Computed values

RbSc4Zr3N8 (P6_3/mmc, #194) by r²SCAN → density 5.32 g/cm³, energy above competing phases 18 meV/atom, cohesive energy 6.41 eV/atom, states at Fermi level 0.08 per eV per atom
wurtzite ZnS (P63mc) by HSE → calculated least direct gap 3.44 eV; vs measured: band gap 3.87 eV
Sc3SbTe2 (Immm) by r2SCAN+rVV10 → magnetic moment 0.00 μB per atom
Ca3CdZnAs2S2 (R3m, #160) by r2SCAN+rVV10 → magnetic moment 0.00 μB per atom
η8-Cu5Sn4, (10-1)-oriented surface by r²SCAN → adsorption energy of H by r2SCAN -0.20 eV, adsorption energy of CO by r2SCAN -0.84 eV, adsorption energy of H less that of CO by r2SCAN 0.64 eV
CsZr6B3Te6 (P-31m, #162) by r2SCAN+rVV10 → magnetic moment 0.00 μB per atom
La2Sc3O7 (C2/m, #12), (20-3)-oriented surface by r²SCAN → surface energy 1.22 J/m²
KSb5S8 (Pc, #7) by HSE → calculated least direct gap 2.22 eV; vs measured: optical gap 1.82 eV (crystalline)
calcium pyrophosphate (C2/c, #15) by r2SCAN+rVV10 → formation energy -3.02 eV per atom; vs measured: Ca2P2O7 (phase not stated): formation enthalpy -3333.4 kJ/mol (298 K)
TiW4C5 (P6_3/mmc, #194), partner: Ag(111) by a learned potential, on a structure that it relaxed and DFT didn't → work of adhesion to Ag(111) by a learned potential, on a structure that it relaxed and DFT didn't 2.32 J/m², wetting ratio with Ag(111) by a learned potential, on a structure that it relaxed and DFT didn't 0.95, energy of the interface with Ag(111) by a learned potential, on a structure that it relaxed and DFT didn't 3.66 J/m²
Sr3GeO5 (P4/ncc) by r2SCAN+rVV10 → magnetic moment 0.00 μB per atom
CdGeN2 (Pna21) by r²SCAN → binding energy of a hydrogen-like donor 17.1 meV, orbital radius of a hydrogen-like donor 37.0 Å, static permittivity that screens a point charge 11.4
HfGe4O10 (Pbcn, #60) by G0W0 with spin-orbit coupling → calculated band gap 4.80 eV
Ni2Ir (Cmcm, #63) by r²SCAN → bulk modulus 253 GPa
orthorhombic Y2TiO5 (Pnma, #62), (110)-oriented surface by r²SCAN → surface energy 1.07 J/m²
CrTi2O6 (Cmmm, #65), (100)-oriented surface by learned potential, on a structure that it relaxed and DFT didn't → adsorption energy of O by a learned potential, on a structure that it relaxed and DFT didn't 3.72 eV, adsorption energy of Cl by a learned potential, on a structure that it relaxed and DFT didn't 0.40 eV, adsorption energy of O less that of Cl by a learned potential, on a structure that it relaxed and DFT didn't 3.32 eV
ordered Ta0.5Nb0.5Re (Fm-3m, #225) by GGA-PBEsol → density 16.84 g/cm³, energy above competing phases 0 meV/atom, states at Fermi level 0.28 per eV per atom
Cs3AgCu2Te2S (Cmcm, #63) by r2SCANh → volume 40.7 Å³ per atom
NiPt (P-3m1) by r²SCAN → density 15.77 g/cm³, cohesive energy 5.28 eV/atom, states at Fermi level 0.588 per eV per atom
lanthanum tantalate (C2/c, #15) by DD-RSH-CAM with spin-orbit coupling → calculated band gap 6.94 eV
ThHf2N4 (Cmcm, #63) by r²SCAN → magnetic moment 0.00 μB per atom
BeZn3 (P6_3/mmc, #194) by r2SCAN+rVV10 → formation energy 0.11 eV per atom
AgPO3 (C2/c) by r²SCAN → calculated band gap 2.59 eV
HfRh (Cmcm) by r²SCAN → shear modulus 34 GPa, Young's modulus 95 GPa